Computed values

Crystal; Space group; System; Theory; Remark; Result; experimental value
tetragonal H₂Ti (101); -; 5.0 Å thick layer; DFT (PBE); doubtful: it includes the strain energy of another functional's geometry; E_surf 1.2 J/m²; -
NiAs-type NiS; -; -; DFT (PBE); -; ΔEf -0.3 eV atom⁻¹; formation enthalpy = -92.8 kJ/mol (NiAs type, 298 K)
BBe₂F₂KO₃; R32, No. 155; -; DFT (PBEsol); -; "a-axis lattice constant 4.432 Å; unit-cell edge length c 18.80 Å"; a = 4.429 Å (R32 layered structure, 300 K, synchrotron powder XRD)
WTiSi2; Pmm2; neutral Si vacancy (next to 6 Si, 2 Ti and 4 W), 32-atom cell; DFT (r2SCAN); -; N(E) within ~0.4 eV of EF 0.461 states/eV per atom; -